crystal & symmetry & system & functional & remark & result & experimental value \\
\hline
MgMnTe2 & P-4m2 & - & r²SCANh & - & net magnetic moment μ 0.0 μ_B/atom & - \\
ordered Ge0.25Sn0.75O & - & two-dimensional crystal & SCAN & doubtful & CBM depth below vacuum 2.9 eV & - \\
Co3PtPdNi & Pmm2 & - & PET-OMat-S (machine-learned potential) & - & E_f 0.0 eV per atom & - \\
Cu2InGaO4 & P-3m1 & +1.6% biaxial strain parallel to (10-10) & GGA-PBE & - & calculated energy gap 0.2 eV & - \\
Ti4B3C & Pm & +2.4% biaxial strain in the (001) plane, other dimensions held & optB88-vdW & - & D(E) averaged from about 0.2 eV below to about 0.2 eV above E_F 0.501 states/eV per atom & - \\
CdSnO2 & P4/nmm & at 1.5 GPa & rVV10 & - & average volume per atom 16 Å³/atom & - \\
AlBN2 & Pmm2 & - & GLLB-SC & doubtful & harmonic mean of the directional hole effective masses 1.100 m₀ & - \\
hcp Hf & P63/mmc & at 3 GPa & GGA-PBEsol & - & volumetric change -2.470 % & - \\
WTeSe & - & two-dimensional crystal & r²SCAN & doubtful & CBM depth below vacuum 4.8 eV & - \\
GeSiO4 & I-4 & -3% biaxial strain in the (001) plane & CHGNet 0.3.0 (machine-learned potential) & - & energy relative to the unstrained structure 3.037 meV/atom; average of the two in-plane principal stresses (tension taken as positive) -0.995 GPa & - \\
Ti2TaRu3 & P4/mmm & - & GGA-PBEsol & - & average volume per atom 15 Å³/atom & - \\
Cs2SnClI5 & I4mm & - & revPBE & - & calculated direct gap E_g,dir 0.776 eV & - \\
alpha-beryllium chloride & Ibam & +3.6% biaxial strain parallel to (001) & PET-OMat-S+D3(BJ) (machine-learned potential) & - & energy relative to the unstrained structure 2.922 meV/atom; average of the two in-plane principal stresses (tension taken as positive) 0.525 GPa & - \\
AlB3N3As & P3m1 & at 4 GPa & r²SCAN+D3(BJ) & - & calculated energy gap 0.0 eV & - \\
MoSSe & P-6m2 & uniaxially strained by -0.5% along [11-20] & MACE-MPA-0+D3(BJ) (machine-learned potential) & - & average volume per atom 19 Å³/atom & - \\
BiSe (bismuth monoselenide) & P63/mmc & - & HSE & - & calculated energy gap 0.0 eV & - \\
nitratine (sodium nitrate) & - & uniaxially strained by +0.5% along [11-20] & GGA-PBE & - & calculated direct gap E_g,dir 3.067 eV & - \\
AgCuCl2 & R3m & - & GFN1-xTB (tight binding) & - & average volume per atom 24 Å³/atom & - \\
Ba2ZrTiO6 & P4/mmm & +1% uniaxial strain along [110] & PW91 & - & calculated energy gap 1.7 eV & unstrained Ba2ZrTiO6 (alloy, Pm-3m): band gap 3.3 eV (diffuse reflectance) \\
Sc3P2 & P4/m & -1.5% biaxial strain parallel to (001) & GGA-PBE & - & out-of-plane strain ε_⊥ for the (001) orientation 1.139 % & - \\
cubic BaTiO3 & Pm-3m & +0.75% biaxial strain in the (001) plane & GGA-PBEsol & - & energy relative to the unstrained structure 1.339 meV/atom; average of the two in-plane principal stresses (tension taken as positive) 2.544 GPa & - \\
GeSi2O6 & C222 & - & vdW-DF-cx & - & average volume per atom 15 Å³/atom & - \\
PtSi (platinum silicide) & Pmmn & at 8 gigapascals & r²SCAN & - & calculated energy gap 0.0 eV & PtSi (phase not stated) at ambient pressure: band gap 0 eV (metallic, no gap) \\
PtPdNi2 & C2/m & - & SevenNet-l3i5 (machine-learned potential) & - & average volume per atom 14 Å³/atom & - \\
PdAuAgPb & R-3m & at 5 GPa & GGA-PBEsol & - & D(E) averaged from about 0.2 eV below to about 0.2 eV above E_F 0.328 states/eV per atom & - \\
ScGe2TaO6 & Fm-3m & - & GGA-PBEsol & - & electron band mass 0.28 m₀ & - \\
MoCo2Al & Fm-3m & - & GGA-PBEsol & doubtful & average volume per atom 12 Å³/atom & - \\
ordered Na1.5Li1.5As & P3m1 & - & GGA-PBE & - & B_0 27 GPa & - \\
GaAlBN3 & P3m1 & - & PET-OMAD-S (machine-learned potential) & - & average volume per atom 9 Å³/atom & - \\
CoCuAl & F-43m & - & LAK & - & D(E) averaged from about 0.2 eV below to about 0.2 eV above E_F 0.902 states/eV per atom; mean carrier speed at the Fermi energy 3.808 10⁵ m/s; degree of spin polarisation around E_F -58.76 %; largest on-site spin moment 1.884 μB & - \\
LaYTi2O6 & Fm-3m & - & GGA-PBEsol & - & E_f -3.2 eV per atom & - \\
HgSiNP & P3m1 & uniaxially strained by +1.5% along [11-20] & HSE06+D3(BJ) & - & calculated energy gap 0.9 eV & - \\